Calculated properties

Formula & Space group & System & Theory & Remark & Result & measured \\
\hline
β-Sn3N4 & - & started as P63/m & DFT-PBEsol & - & volume 16.6 Å³/atom & - \\
ordered Hf0.5Zr0.5C & R-3m & -2.4% biaxial strain in the (0001) plane & DFT-PBEsol & - & strain normal to the (0001) plane 1.414 % & - \\
wurtzite CdS & P63mc & -1.2% biaxial strain in the (11-20) plane & HSE06@PBE & - & calculated band gap 2.12 eV & unstrained CdS (hexagonal, P63mc): band gap 2.42 eV \\
SnZrSr2O6 & Fm-3m & - & DFT-PBE & - & calculated band gap 3.94 eV & - \\
AgZr2 & I4/mmm & +2% uniaxial strain along [100] & LDA (VWN) & - & density of states within about 0.2 eV of the Fermi level 0.604 states/eV per atom; mean Fermi velocity 4.048 10⁵ m/s & - \\
SnSTe & - & sheet, on the lattice of MoSTe & DFT-r2SCAN & - & density of states within about 0.2 eV of the Fermi level 0.611 states/eV per atom & - \\
Ni2PdPtGe4 & Pm & -2.4% biaxial strain in the (001) plane & DFT-PBEsol & - & longest distance from Ge to its first shell of neighbours 2.825 Å; strain normal to the (001) plane 2.730 % & - \\
NbAs & P-6m2 & - & rSCAN & - & volume 17.5 Å³/atom & NbAs (I41md): volume 17.39 Å³/atom (diffraction) \\
TaSbS5 & Pm & - & DFT-PBEsol & - & calculated smallest direct gap 0.238 eV & - \\
RbLaHfZrO6 & Cm & +1.5% shear strain between [010] and [001] & DFT-PBE & doubtful & electron effective mass 0.80 m_e & - \\
Sn2SiGeO8 & Immm & +1% biaxial strain in the (001) plane & MACE-MPA-0 (machine-learned potential) & - & volume 10.8 Å³/atom & - \\
TaNb3Co8 & P-4m2 & - & DFT-PBE & - & volume 12.7 Å³/atom & - \\
hexagonal close-packed V & - & - & SevenNet-0 (machine-learned potential) & - & volume 13.8 Å³/atom & V (Im-3m): volume 13.89 Å³/atom (diffraction) \\
cubic RbPbBr3 & Pm-3m & - & DFT-PBE & - & hole mass (harmonic mean over directions) 0.174 m_e & - \\
ZrHfSiGeO8 & I-4 & +3.38% shear strain between [110] and [001] & DFT-PBEsol & - & calculated band gap 3.96 eV & - \\
CdSnAs2 & R-3m & - & DFT-PBEsol & - & density of states within about 0.2 eV of the Fermi level 0.546 states/eV per atom; mean Fermi velocity 7.867 10⁵ m/s; shear modulus (Hill average) 29.12 GPa; Young's modulus (Hill average) 77.14 GPa; energy relative to the I-42d structure 77.69 meV/atom; Poisson's ratio (Hill average) 0.325 & CdSnAs2 (I-42d): Young's modulus 75.3 GPa \\
Zn2SnGeO6 & R3 & - & rigid-ion Morse (force field) & without LO-TO splitting & highest zone-center phonon 842 cm-1 & - \\
BaAl2ZrO6 & P4/mmm & - & rSCAN & - & calculated smallest direct gap 2.455 eV & - \\
InSc3YN5 & R3m & - & HSEsol & - & calculated smallest direct gap 2.391 eV & - \\
V2ZnSr6O12 & C2/m & - & DFT-r2SCAN & - & largest spin moment on one atom 0.000 μB & - \\
defect chalcopyrite Ga2HgSe4 & - & -0.75% uniaxial strain along [001] & HSE06@PBE & - & calculated smallest direct gap 1.803 eV & unstrained Ga2HgSe4 (thiogallate, I-4): smallest direct gap 1.95 eV (300 K, optical) \\
Ga4P2AsSb & Cm & - & DFT-PBE & - & calculated band gap 0.00 eV & - \\
Nb2W & P-3m1 & +1% biaxial strain in the (0001) plane, other dimensions held & DFT-PBE & - & density of states within about 0.2 eV of the Fermi level 0.982 states/eV per atom; energy relative to the unstrained cell 4.864 meV/atom; mean in-plane stress, positive in tension 4.206 GPa & - \\
Mn2BiCl & P3m1 & at 6 GPa & DFT-PBE & - & density 7.928 g/cm³; mean distance to the nearest neighbour 2.676 Å; shortest distance from Bi to its first shell of neighbours 2.886 Å; longest distance from Bi to its first shell of neighbours 2.886 Å; change in volume -22.16 % & - \\
GeSi2O6 & C2 & -0.75% uniaxial strain along [001] & HSE06@PBE & - & calculated smallest direct gap 6.691 eV & - \\
FeTaO2Te2 & P2/m & - & DFT-PBEsol & - & formation energy -1.04 eV/atom & - \\
GeSb2Te4 & R-3m & -1.5% uniaxial strain along [1-100] & MACE-MPA-0 (machine-learned potential) & - & volume 30.3 Å³/atom & - \\
Heusler Ru2AlTi & - & - & MACE-MPA-0 (machine-learned potential) & - & bulk modulus 199 GPa & - \\
Ta2O5 & Pmmn & - & DFT-PBE & - & formation energy -2.85 eV/atom & Ta2O5 (β, orthorhombic): formation enthalpy -2045.3 kJ/mol, or -3.0283 eV/atom \\
Au & - & +0.8% biaxial strain in the (001) plane & DFT-PBEsol & - & density 19.23 g/cm³; mean distance to the nearest neighbour 2.876 Å; shortest distance from Au to its first shell of neighbours 2.876 Å; longest distance from Au to its first shell of neighbours 2.908 Å; strain normal to the (001) plane -1.454 % & unstrained Au (Fm-3m): density 19.3 g/cm³ (pure) \\
Fe2Si2O7 & C2/c & - & DFT-r2SCAN & - & magnetic moment 0.00 μB/atom & - \\
Mo3WS6Se2 & Cm & at 6 GPa & r2SCAN+rVV10 & doubtful & electron effective mass 0.49 m_e & - \\